Computed values

[r²SCAN+rVV10] LiVS2 (lithium vanadium disulfide) (P63/mmc): volume = 15 Å³/atom; vs experimental value: LiVS2 (P-3m1): volume = 15.19 Å³/atom (diffraction)
[DFT-r2SCAN] BeGeP2 (Pna21): volume = 18 Å³/atom